Simulation summary

crystal, symmetry, case, observed, functional, volume per atom [Å³/atom]
TiSiO4, Cmmm, -, -, DFT (r2SCAN), 9
face-centered cubic Sr, -, -, volume = 56.32 Å³/atom (diffraction), DFT-LDA, 49
Ba2Ga4Se3STe4, "Pm, monoclinic", -, -, DFT (PBEsol), 31
In4BAs5, I-4, -, -, PBE0, 25
Cs2PbCl2At2, "I4/mmm, tetragonal", under an applied pressure of 1.5 GPa, -, DFT-LDA, 38
SrLiBi, "P-6m2, hexagonal", -, -, DFT (r2SCAN), 30
VCu, "Pm-3m, cubic", -, -, SCAN, 13
La3P2, "C2/m, monoclinic", -, -, MACE-MPA-0 (machine-learned potential), 32
SnS2, "R-3m, rhombohedral", under uniaxial strain of +1.5% in the [1-100] direction, -, r2SCAN+D3(BJ), 23
Nb3Pd2, "I4/mmm, tetragonal", (001) plane strained biaxially by +1.5%, -, PET-OMat-S (machine-learned potential), 17
BaYLi2, P4/mmm, -, -, DFT (r2SCAN), 33
Cr2ZnB, "P6_3/mmc, hexagonal", -, -, PET-OMat-S (machine-learned potential), 11
Cd3SeTe2, "Pmm2, orthorhombic", -, -, DFT (r2SCAN), 33
ZnGeN2, "R-3m, rhombohedral", -, ZnGeN2 (Pna21): volume = 11.40 Å³/atom (diffraction), SevenNet-l3i5 (machine-learned potential), 10
ScAgZnAl, "F-43m, cubic", -, -, DFT (PBEsol), 17
TiCuAl4, "Amm2, orthorhombic", -, -, rMS-RPBEl, 15